formula, space group, case, experimental value, method, result
hexagonal gadolinium hydroxide, -, -, volume = 9.00 Å³/atom (diffraction), DFT-r2SCAN, atomic volume 9 Å³ per atom
Cs2GdMnC6N6, Fm-3m, -, -, DFT-r2SCAN, maximum atomic magnetic moment μ_max 6.88 μB; magnetization 0.25 T; E(lowest non-FM order) − E(FM) 0.0 meV per magnetic atom
sulfur trioxide, Cc, -, -, r2SCAN+rVV10, shear modulus 15 GPa; Young's modulus 35 GPa
Y3Mn3Te8, R-3m, -, -, DFT-PBE, atomic volume 33 Å³ per atom
strontium ferrate(IV), P63/mmc, -, "SrFeO3 (perovskite, Pm-3m): density = 5.488 g/cm³ (from unit-cell volume)", DFT-r2SCAN, crystal density 5.56 g/cc; E_hull (compound itself excluded from the hull) 7 meV/atom; atomisation energy per atom 5.27 eV/atom; DOS at the Fermi level 0.19 per eV per atom
Li2NbF6 (lithium niobium fluoride), P-31m, -, -, DFT-PBE, crystal density 3.56 g/cc; E_hull (compound itself excluded from the hull) 47 meV/atom; atomisation energy per atom 4.90 eV/atom
ReCoIr6, P4/nmm, -, -, DFT-r2SCAN, atomic volume 14 Å³ per atom
Sr4HgCdSn2, P4/mmm, -, -, DFT-r2SCAN, crystal density 5.72 g/cc; E_hull (compound itself excluded from the hull) 9 meV/atom; atomisation energy per atom 2.58 eV/atom; DOS at the Fermi level 0.024 per eV per atom
Ruddlesden-Popper Sr2HfO4, I4/mmm, -, -, PBE0, theoretical electronic band gap 6.0 eV
MnScO3, P63cm, -, "ordered moment = 4 μB (hexagonal YMnO3 type, for Mn, approximate, neutron diffraction)", DFT-HSE06, maximum atomic magnetic moment μ_max 3.21 μB; magnetization 0.28 T; E(lowest non-FM order) − E(FM) -86 meV per magnetic atom
K3InP2, Ibam, -, -, DFT-HSE06, theoretical minimum direct energy gap 1.57 eV
YCrFeSi2 (yttrium chromium iron silicide), I-4m2, "j: 0.62, double counting: fixed, kelvin: 600", -, PBEsol+DMFT at 600 K with J = 0.62 eV and a fixed double counting, magnetic-ion contribution to the states at the poorer edge of the DMFT gap (0 if there is no gap or a wide band sets it) 0.0 %